When monoclinic ordered Cd₀.₅Zn₀.₅Cl₂ (space group P2₁/m) is calculated with r²SCAN+rVV10, the enthalpy of formation is -1.41 eV/atom.
We ran HSE on tetragonal MgInAlTe₄ (space group I4̄) and found that its calculated smallest direct band-gap energy Eg,dir is 1.81 eV.
When rhombohedral K₃Sb₂Te₃ (space group R3) is calculated with r²SCAN+rVV10, the V/N is 41.9 Å3/atom.
We ran r²SCAN+U on orthorhombic NaCaCo₂F₇ (space group Imma) and found that its maximum on-site magnetic moment is 2.64 μB, its net magnetization is 0.00 T and its E(lowest non-FM order) − E(FM) is -14.3 meV per magnetic atom.
When monoclinic Al₂O₃ (space group C2/m) is calculated with r²SCAN+U, the V/N is 9.1 Å3/atom. As measured, Al2O3 (C2/m) has a volume of 9.37 Å³/atom (diffraction).
When tetragonal GdAg₂Si₂ (space group I4/mmm) is calculated with r²SCAN, the enthalpy of formation is -0.41 eV/atom.
We ran r²SCAN+rVV10 on monoclinic ThSeS (space group P2₁/m) and found that its enthalpy of formation is -2.24 eV/atom.
We ran r²SCAN+rVV10 on Na2TeI6 (space group P-31m) and found that its magnetic moment per atom is 0.00 μB per atom.
We ran r²SCAN on Rb2NaFe2S4 (space group C2/m) and found that its maximum on-site magnetic moment is 3.37 μB, its net magnetization is 0.00 T and its E(lowest non-FM order) − E(FM) is -200 meV per magnetic atom.
We ran r²SCAN on Gd2CuAgGe2 (space group Pmn21) and found that its maximum on-site magnetic moment is 7.09 μB, its net magnetization is 0.00 T, its abs((N_↑ − N_↓)/(N_↑ + N_↓)) at EF is 0.0 % and its E(lowest non-FM order) − E(FM) is -3.3 meV per magnetic atom.
When tetragonal MnNi₆Al (space group P4/mmm) is calculated with r²SCAN, the maximum on-site magnetic moment is 3.53 μB, the net magnetization is 0.85 T, the abs((N_↑ − N_↓)/(N_↑ + N_↓)) at EF is 22 % and the E(lowest non-FM order) − E(FM) is 26 meV per magnetic atom. Experiment gives MnNi6Al (alloy, Pm-3m) a saturation moment per atom of 0.4662 μB (vibrating sample magnetometer down to 4.2 K).
We ran r²SCAN+U on triclinic CrVBO₇ (space group P1) (NM calculation) and found that its V/N is 14.0 Å3/atom.
We ran r²SCAN+rVV10 on monoclinic TiMn₅Cu₃Sn (space group Cm) and found that its V/N is 14.4 Å3/atom.
We ran HSE on cubic double perovskite Ba₂BiTaO₆ and found that its enthalpy of formation is -2.56 eV/atom.
When hexagonal GdPdCd (space group P6̄2m) is calculated with r²SCAN, the maximum on-site magnetic moment is 7.16 μB, the net magnetization is 1.33 T, the abs((N_↑ − N_↓)/(N_↑ + N_↓)) at EF is 19 % and the E(lowest non-FM order) − E(FM) is 3 meV per magnetic atom. In the lab, it shows a saturation moment per atom of 2.433 μB (4.2 K, magnetization at 5 T).
When monoclinic MgFe₃B₈O₁₆ (space group C2) is calculated with r²SCAN+U, the maximum on-site magnetic moment is 3.46 μB, the net magnetization is 0.00 T and the E(lowest non-FM order) − E(FM) is -5 meV per magnetic atom.
We ran PBEsol, quasi-harmonic to first order on V2GaC (space group P63/mmc) and found that its PBEsol coefficient of linear thermal expansion (CLTE) at 300 K, averaged over the three axes is 7.2 ppm/K, its DFT-PBEsol average linear TEC in the range 300–1000 K is 8.4 ppm/K and its Grüneisen γ (PBEsol, 300 K) is 1.43.
We ran GGA-PBE on orthorhombic Rb₂SnO₃ (space group Cmc2₁) and found that its V/N is 20.1 Å3/atom.
When VF2 (space group I41/amd) is calculated with r²SCAN+U, the V/N is 13.4 Å3/atom. In experiments on VF2 (P42/mnm), the volume is 12.44 Å³/atom (diffraction).
We ran r²SCANh on CuAl2NbN4 (space group I-4) and found that its calculated smallest direct band-gap energy Eg,dir is 3.07 eV, its density ρ is 4.86 g/cm^3 and its decomposition energy ΔEd (compound minus competing phases) is 137 meV atom⁻¹.
We ran r²SCAN on layered LiCrO₂ and found that its V/N is 8.7 Å3/atom. Experiment gives it a volume of 8.76 Å³/atom (diffraction).
We ran HSE on cubic Cs₂AgIrF₆ (space group Fm3̄m) and found that its calculated energy gap is 3.58 eV.
We ran r²SCANh on K2CO3 (space group P21/c) and found that its calculated smallest direct band-gap energy Eg,dir is 5.46 eV, its density ρ is 2.48 g/cm^3 and its decomposition energy ΔEd (compound minus competing phases) is -290 meV atom⁻¹. When it is measured, the density is 2.43 g/cm³ (298 K).
When tetragonal CaEuOTe (space group P4/nmm) is calculated with r²SCAN (remark: the magnetic order is undecided), the magnetic moment per atom is 1.75 μB per atom.